Computed values

| crystal | symmetry | system | functional | remark | result | measured |
|---|---|---|---|---|---|---|
| CH₂Br₂ structure | - | - | Quantum ESPRESSO (B86bPBE-XDM) | - | lattice energy 48.1 kJ/mol | - |
| Be₂MgN₂ | #164 | - | r²SCAN+rVV10 | - | volume 7.5 Å³/atom | volume 7.70 Å³/atom (diffraction) |
| Ba₂GeS₄ | #11 | P-for-S substitution (P_S) | the study of a defect (r²SCAN+rVV10, against HSE06's band edges) | - | defect's formation energy in mid-gap, under the growth that favours it 1.27 eV | - |
| AlHF₂ | #2 | - | r2SCAN | - | density 2.70 g/cm³; energy above competing phases 29 meV/atom; cohesive energy 4.50 eV/atom | - |
| fourfold-coordinated F next to Si in ZrO₂ at Δμ(O) = −1 eV | - | - | Our DFT code (r²SCAN, Freysoldt) | - | depth of the first electron 0.279 eV; optical depth of the first electron 2.40 eV | - |
| kravtsovite (Ag₂PdS) | - | - | HSE06 | - | calculated band gap 0.00 eV | - |
| (111) surface of copper strained by +2% and held at 400 °C under a pressure of 100 Pa | - | - | VASP (RPBE) | counted from water less hydrogen | energy of adsorbed O 0.96 eV | - |
| Ba2N | R-3m | - | vdW-DF3-opt2 | - | formation energy -0.59 eV/atom | - |